Calculated properties

At the LDA level, P substituting for Se (next to 3 Cu and 1 Ti) in TiCu6GeSe8 [I-4m2] (1 in 16) (remark: doubtful: it includes the strain energy of another functional's geometry) shows a substitution energy of 1.19 eV.
At the r²SCAN level, a neutral Te monovacancy (VTe) (site 2 of 3) in HgZn5Te6 [P-4m2] (24 atoms/cell) shows a mean radial shift ⟨Δr⟩ of the defect's first neighbours (negative if inward) of -0.041 Å and a maximum change in position of a host atom of 1.007 Å.
According to LDA, LiCuNb2Se6 [R3] (remark: doubtful: it includes the strain energy of another functional's geometry) has a ΔE_f of -0.62 eV atom⁻¹.
According to LDA, Y2VIrRh2 [C2/m] has a mean density of states in a window of roughly ±0.4 eV centred on E_F of 0.630 states/eV per atom.
At the optB86b-vdW level, a (111) film of ThPb3 (about 11 Å thick, with Bi for the outermost Pb) (remark: doubtful) shows a mean density of states in a window of roughly ±0.2 eV centred on E_F of 0.753 states/eV per atom.
According to r²SCAN, the (110) surface of Pb3ZnSTe3 [Amm2] (10.3 Å film) has a VBM depth below vacuum of 4.89 eV.
According to mBEEF, a neutral Lu vacancy in LuScB2O6 [R-3] (40-atom cell, from the pure elements) (remark: doubtful: it includes the strain energy of another functional's geometry) has a ΔE_f of 15.10 eV.
At the HSE06 level, the (10-10) face of ZrTaCSn [P-3m1] (film 11.4 angstroms in thickness) (remark: doubtful: it includes the strain energy of another functional's geometry) shows a specific surface energy of 2.52 J/m2.
According to SCAN+rVV10, the (001) surface of PdSnS [P213] (12.2 Å film) has an electron affinity (EA) of 4.90 eV.
According to r²SCAN, CdZn4S5 [Imm2] has a calculated E_g^dir of 2.314 eV. In experiments on CdZn4S5 (alloy, F-43m), the band gap is 3.25 eV (film, 190 nm, optical absorption).
At the AM05 level, Pb on the In site (PbIn) (site 2 of 2) in La9In3N2 [P-3m1] (sublattice concentration 1/6) shows a mean density of states in a window of roughly ±0.4 eV centred on E_F of 0.901 states/eV per atom.
According to HISS, the (100) face of SrPd2Au4 [I4/mmm] (film 10.4 angstroms in thickness) (remark: doubtful: it includes the strain energy of another functional's geometry) has a specific surface energy of 0.94 J/m2.
At the PBEsol level, the (10-10) surface of TiTaAl [P63/mmc] (7.9 Å film) shows a mean density of states in a window of roughly ±0.2 eV centred on E_F of 0.939 states/eV per atom.
According to rVV10, PtNb2Te6 [C2/m] has a cell volume per atom of 28.3 Å3/atom.
At the MS0 level, Sb2As2Te3 [Pm] shows a calculated band gap of 0.00 eV.
At the optB88-vdW level, Sb on the Ge site (SbGe) in Zr5TaGe4 [P4/m] (sublattice concentration 1/12) shows a mean density of states in a window of roughly ±0.4 eV centred on E_F of 0.626 states/eV per atom.
At the PBEsol level, the (001) face of La8Al2Ge [C2/m] (film 6.7 angstroms in thickness) shows a mean density of states in a window of roughly ±0.2 eV centred on E_F of 1.354 states/eV per atom.
At the r²SCAN level, MgPb4S2Se3 [Cm] shows a cell length a of 7.264 Å, a lattice constant b of 4.193 Å and a c-axis lattice parameter of 17.57 Å.
According to PBEsol, Ba4MgIn [P4/mmm] has a cell volume per atom of 45.2 Å3/atom.
According to PBEsol, the (11-20) face of AuCoO2 [R-3m] (film 10.0 angstroms in thickness) (remark: doubtful) has an electron work function of 4.85 eV.
At the r2SCAN+rVV10+SOC level, the (010) surface of Sc6As5Se [C2/m] (17.2 Å film) shows a mean density of states in a window of roughly ±0.2 eV centred on E_F of 0.274 states/eV per atom.
At the r2SCAN+D3(BJ)-ATM level, ordered MoVS3.5Se0.5 [P1] shows a mean density of states in a window of roughly ±0.4 eV centred on E_F of 0.514 states/eV per atom.
At the r²SCAN level, the (11-20) surface of Cu2FeAlO4 [P-3m1] (5.6 Å film) shows an average nearest-neighbor distance ⟨d_NN⟩ of 1.821 Å, an extent of the slab's atomic coordinates along the surface normal of 4.586 Å and a shortest nearest-neighbor distance of 1.765 Å.
According to PBEsol, a neutral Zn monovacancy (VZn) (site 4 of 4) in Cd2Zn4S3Se3 [P3m1] (48 atoms/cell) (remark: doubtful) has a net spin magnetisation per cell of 0.141 Bohr magnetons and a largest local spin magnetic moment μ_spin of 0.017 Bohr magnetons.
At the r²SCAN level, a neutral Zr monovacancy (VZr) (site 1 of 3) in Zr5CN4 [Immm] (30 atoms/cell) shows a mean radial shift ⟨Δr⟩ of the defect's first neighbours (negative if inward) of 0.118 Å and a maximum change in position of a host atom of 0.138 Å.
According to r2SCAN+rVV10, CoNi2 [C2/c] (remark: doubtful: it includes the strain energy of another functional's geometry) has a ΔE_f of -0.01 eV atom⁻¹.
At the vdW-DF3-opt1 level, a neutral O interstitial in Ba9SrCa2 [P4/mmm] (24-atom cell) shows a mean density of states in a window of roughly ±0.4 eV centred on E_F of 1.427 states/eV per atom.
According to PET-OMAD-S (machine-learned potential), ZrTaW2C4 [P2_1/m] has a cell volume per atom of 11.0 Å3/atom.
According to LDA, a neutral Hf monovacancy (VHf) in a sheet of Hf2TiSe2Te4 (27 atoms/cell) has a mean density of states in a window of roughly ±0.4 eV centred on E_F of 0.319 states/eV per atom.
According to r²SCAN, the (010) face of Sc6As2S [C2/m] (film 7.4 angstroms in thickness) has a specific surface energy of 1.42 J/m2.
According to MACE-MPA-0 (machine-learned potential), Ni6TiSi4 [P-6m2] has a VRH shear modulus G of 66.57 GPa, a modulus of elasticity (Hill average) of 176.1 GPa, a C11 of 253.1 GPa, a C12 of 122.3 GPa, a C13 of 137.5 GPa and a C33 of 194.4 GPa.
According to PBEsol, the (111) face of In3Sn [Pm-3m] (film 13.6 angstroms in thickness) has a specific surface energy of 0.47 J/m2.